DFT results

- Cs2CdS2 in Ibam, orthorhombic, point defect P_S, substitution level 1/12: PBEsol computed gap between the highest occupied and lowest unoccupied levels 0.395 eV
- Sn3Cu2Ag in R-3c, rhombohedral: HSE06 near-Fermi-level density of states (DOS, window half-width ≈ 0.4 eV) 0.303 states/eV per atom, mixing energy relative to SnCu and SnAg in the P63/mmc structure 21.51 meV atom⁻¹
- alpha-cristobalite germania, point defect Se_O, substitution level 1/16: revPBE0 computed largest eigenvalue gap in the neighborhood of the Fermi level 4.491 eV, computed gap between the highest occupied and lowest unoccupied levels 4.491 eV [experimental value: undoped GeO2 (rutile, P42/mnm): band gap = 4.68 eV (10 K, optical absorption)]
- behoite (BeH2O2), point defect Au_Be, substitution level 1/8: MGGAC total spin moment ms of the cell 1.001 Bohr magnetons, largest single-site spin moment (m_max) 0.549 Bohr magnetons
- 2H-tantalum diselenide in P63/mmc, hexagonal: r²SCAN+D3(BJ) near-Fermi-level density of states (DOS, window half-width ≈ 0.4 eV) 0.630 states/eV per atom
- Ba2NbN3 in C2/c, monoclinic, (001) face, film 19.7 angstroms in thickness: HSE06 computed min. direct gap 2.884 eV
- RhGaSe3 in P21/m, sheet, 2 layers: HSE06+D3 computed min. direct gap 1.750 eV
- ZrFe10Si2 in C2/m, monoclinic, neutral point defect N_i, 26 atoms per supercell, pure elements as reference: PET-OMat-S (machine-learned potential) ΔEf 0.1 eV
- cesium bromodiiodide in Pnma, orthorhombic, neutral point defect V_Br, 32 atoms per supercell, pure elements as reference: r²SCAN+D3(BJ) ΔEf 1.7 eV
- HfZrSn in P31m, trigonal, point defect Na_Hf, substitution level 1/9: HSE06 ΔE_sub 1.7 eV
- Ca6O5F in C2/m, Se substituting for O (site 3 of 3), 1 in 15: LDA near-Fermi-level density of states (DOS, window half-width ≈ 0.4 eV) 0.204 states/eV per atom
- Tl2ReCl2Br4 in C2/m, monoclinic, (001) face, film 5.9 angstroms in thickness: HSE06 (remark: not the ground state) computed E_gap 2.5 eV
- SrAlSiH in P3m1, (11-20) surface, 12.6 Å film: PBEsol electron affinity χ 3.6 eV
- CeRu2P2 in I4/mmm, tetragonal, (100) face, film 8.0 angstroms in thickness: TASK computed E_gap 0.0 eV
- BaCuBi in P-6m2, hexagonal, (11-20) face, film 11.6 angstroms in thickness: PBEsol near-Fermi-level density of states (DOS, window half-width ≈ 0.2 eV) 0.166 states/eV per atom
- HfTiNbSn in P4mm, tetragonal, (110) face, film 9.9 angstroms in thickness: r²SCAN+SOC near-Fermi-level density of states (DOS, window half-width ≈ 0.2 eV) 0.967 states/eV per atom
- Ta3Mo, thin film exposing the (001) face, roughly 11 Å in thickness, a {332} face of the cubic parent, outermost tantalum substituted with tungsten: LDA near-Fermi-level density of states (DOS, window half-width ≈ 0.2 eV) 0.793 states/eV per atom
- Nb4O5 in P42/nmc, tetragonal, point defect Mg_Nb, substitution level 1/16: PET-OMat-S (machine-learned potential) ΔE_sub -0.3 eV
- Cd4ZrTiO8 in P2221, orthorhombic: HSE06 (remark: doubtful: it includes the strain energy of another functional's geometry) mixing energy relative to Cd2TiO4 and Cd2ZrO4 in the P4322 structure 4.275 meV atom⁻¹
- high-pressure clinoenstatite (magnesium metasilicate), point defect C_O (4-fold site), substitution level 1/24: TM total spin moment ms of the cell 2 Bohr magnetons, largest single-site spin moment (m_max) 0.790 Bohr magnetons
- Rh3NiGa2 in P4/mmm, tetragonal: PET-OMat-S (machine-learned potential) Hill shear modulus 68.78 GPa, polycrystalline Young's modulus (Hill) 184.1 GPa, elastic modulus C11 243.6 GPa, elastic modulus C12 163.2 GPa, elastic modulus C13 159.4 GPa, elastic modulus C33 260.6 GPa
- KTlO2 in R-3m, rhombohedral, (11-20) face, film 3.4 angstroms in thickness: mBEEF (remark: doubtful: it includes the strain energy of another functional's geometry) surface energy per unit area 0.4 J/m²
- K3LaBr6 in R-3, rhombohedral, (11-20) face, film 4.1 angstroms in thickness: r2SCAN computed min. direct gap 2.830 eV
- TiVO4 in I-4m2: r2SCAN volume per atom 11 A^3/atom
- Sc4Au3In in R-3m, rhombohedral: PET-MAD-S 1.6 (machine-learned potential) (remark: without LO-TO splitting) highest phonon wavenumber at q = 0 (without LO–TO splitting) 222 cm-1
- chalcopyrite CuBS2, point defect Bi_Cu, substitution level 1/8: LDA (remark: doubtful: it includes the strain energy of another functional's geometry) ΔE_sub 5.7 eV
- Pt5S4Se5Te in P3m1, trigonal, neutral point defect V_Pt (site 2 of 5), 45 atoms per supercell: optB88-vdW near-Fermi-level density of states (DOS, window half-width ≈ 0.4 eV) 0.315 states/eV per atom
- Sr6SeTe5 in C2/m, monoclinic: HISS computed largest eigenvalue gap in the neighborhood of the Fermi level 2.832 eV, computed gap between the highest occupied and lowest unoccupied levels 2.832 eV
- lanthanum vanadate in I41/a, tetragonal, (001) face, film 5.9 angstroms in thickness: HISS E_vac − E_VBM 8.5 eV
- BaMg2Ti2O7 in Cmm2, orthorhombic: HSE06 volume per atom 12 A^3/atom
- Cs2ThBr5I in I4mm, tetragonal, point defect Ba_Cs, substitution level 1/8: r2SCAN (remark: doubtful: the result may have an error that comes from the set-up or the analysis) average distance from the impurity site to the 12 nearest atoms 3.909 Å
- Br4ICl3 in Imm2, orthorhombic: rev-vdW-DF2 Hill shear modulus 6.33 GPa, polycrystalline Young's modulus (Hill) 16.20 GPa, maximum zone-centre vibrational frequency of the computational cell 261.4 cm-1, mixing energy relative to BrCl and BrI in the Cmcm structure -14.93 meV atom⁻¹, isotropic Poisson ratio (VRH) 0.279